DFT results

At the PBEsol level, BaLaS2F [No. 129] (remark: without LO-TO splitting) shows a maximum zone-center phonon frequency (no LO-TO splitting) of 365 cm-1.

According to r2SCAN, TaIrZn [No. 44] (on the lattice of TaIrAu) has a D(E) averaged from about 0.2 eV below to about 0.2 eV above E_F of 0.673 states/eV per atom, a mean magnitude of the group velocity on the Fermi surface of 3.890 10⁵ m/s, a polarization-averaged intraband plasma energy of 4.444 eV and a directionally averaged resistivity–mean free path product of 11.14 10⁻¹⁶ Ω m².

At the LDA level, 2H-CuAlO2 [No. 194] (-4.5% uniaxial strain along [1-100], other dimensions held) shows a ΔE vs. the undeformed cell of 21.87 meV atom⁻¹ and a σ (uniaxial, tension positive) of -16.30 GPa.

At the r2SCAN level, Cs2CaI3Cl [No. 71] shows a cell volume per atom of 46.6 A^3/atom.

At the GW (G0W0 from HSE06) level, CsKH2S2 [No. 6] (+1% biaxial strain in the (100) plane) shows a theoretical smallest direct gap of 5.738 eV.

At the MACE-MPA-0+D3(BJ) (machine-learned potential) level, LiScNiSn [No. 216] shows a cell volume per atom of 15.0 A^3/atom.

At the r2SCAN level, In4AlGaN6 [No. 6] (+1% uniaxial strain along [100]) shows a minimum optical phonon frequency ω_min at the Γ point (imaginary modes negative) of 78.39 cm-1.

At the PET-MAD-S 1.6 (machine-learned potential) level, BaLaCuSe3 [No. 63] shows a ΔH_f of -1.89 eV atom⁻¹.

According to LDA, SnGe3 [P3m1] has a cell volume per atom of 25.0 A^3/atom.

At the r2SCAN level, SrMgCu2Zn2 [No. 164] shows a basal-plane resistivity due to electron-phonon scattering at room temperature of 6.336 μΩ cm, a phonon-limited resistivity along the c axis at room temperature of 31.28 μΩ cm, a λ of 0.300 and an electron mean free path at room temperature of 14.01 nm.

At the optB88-vdW level, CsBiS2 [No. 160] shows a directionally averaged hole effective mass (harmonic mean) of 1.454 m_e.

According to PBEsol, Ga4B3As7 [No. 160] has a cell volume per atom of 18.6 A^3/atom.

At the MS2 level, Nb2Ru [I4/mmm] shows a D(E) averaged from about 0.2 eV below to about 0.2 eV above E_F of 0.830 states/eV per atom and a mean magnitude of the group velocity on the Fermi surface of 4.274 10⁵ m/s.

According to WC, L12 CrPt3 (remark: doubtful: it includes the strain energy of another functional's geometry) has a ΔH_f of -0.26 eV atom⁻¹.

According to TM, ScAgCd2 [No. 225] has a D(E) averaged from about 0.2 eV below to about 0.2 eV above E_F of 0.432 states/eV per atom and a mean magnitude of the group velocity on the Fermi surface of 5.685 10⁵ m/s.

At the r2SCAN+D3(BJ) level, ZrTa3Si2Ge2Te4 [No. 42] shows a cell volume per atom of 21.7 A^3/atom.

According to PBEsol, NbPtCu [No. 187] (remark: without LO-TO splitting) has a maximum zone-center phonon frequency (no LO-TO splitting) of 251 cm-1.

At the PET-MAD-S 1.6 (machine-learned potential) level, SiGe7 [P-4m2] (at 2 GPa) shows a minimum optical phonon frequency ω_min at the Γ point (imaginary modes negative) of 67.31 cm-1.

At the HSE06 level, AuAlTe2 [No. 122] shows a cell volume per atom of 30.0 A^3/atom.

According to PBEsol, KBiO2 [No. 15] (+3% biaxial strain in the (010) plane) has a cell volume per atom of 19.4 A^3/atom. Measurements on unstrained KBiO2 (C2/c) find a volume of 18.92 Å³/atom (diffraction).

At the SG4 level, K2SnSTe2 [No. 156] shows a D(E) averaged from about 0.2 eV below to about 0.2 eV above E_F of 0.629 states/eV per atom.

At the MACE-MPA-0 (machine-learned potential) level, CdZn3SSe3 [No. 156] shows a minimum optical phonon frequency ω_min at the Γ point (imaginary modes negative) of 33.40 cm-1.

At the r2SCAN+SOC level, HfMoN2 [No. 174] shows a cell volume per atom of 11.5 A^3/atom.

At the r2SCAN level, InAlBAs3 [P3m1] shows a cell volume per atom of 21.6 A^3/atom.

According to SG4, Sn3Si2Ge2C3 [No. 8] has a cell volume per atom of 16.8 A^3/atom.

According to PBEsol, Ga3Al3P2Sb4 [No. 156] (remark: without LO-TO splitting) has a maximum zone-center phonon frequency (no LO-TO splitting) of 414 cm-1.

At the TASK level, AlBPSb [No. 156] (+2% biaxial strain in the (0001) plane, other dimensions held) shows a theoretical E_gap of 1.25 eV.

At the WC level, MnRuAuAl [F-43m] shows a total magnetic moment per atom of 1.04 μ_B/atom.

According to PET-OMat-S (machine-learned potential), Ca3VO4 [P2/c] (remark: without LO-TO splitting) has a maximum zone-center phonon frequency (no LO-TO splitting) of 480 cm-1.

At the rVV10 level, Zn2MnI6 [No. 162] (remark: doubtful) shows a directionally averaged hole effective mass (harmonic mean) of 0.723 m_e.

At the r2SCAN-L level, ZrPtGe [F-43m] (-4.5% biaxial strain in the (001) plane, other dimensions held) shows a theoretical smallest direct gap of 1.958 eV.

According to PET-MAD-S 1.6 (machine-learned potential), ZnCuTeF [No. 129] has a C11 of 104.0 GPa, a C12 of 68.71 GPa, a C13 of 35.92 GPa, a C33 of 115.4 GPa and a C44 of -32.64 GPa.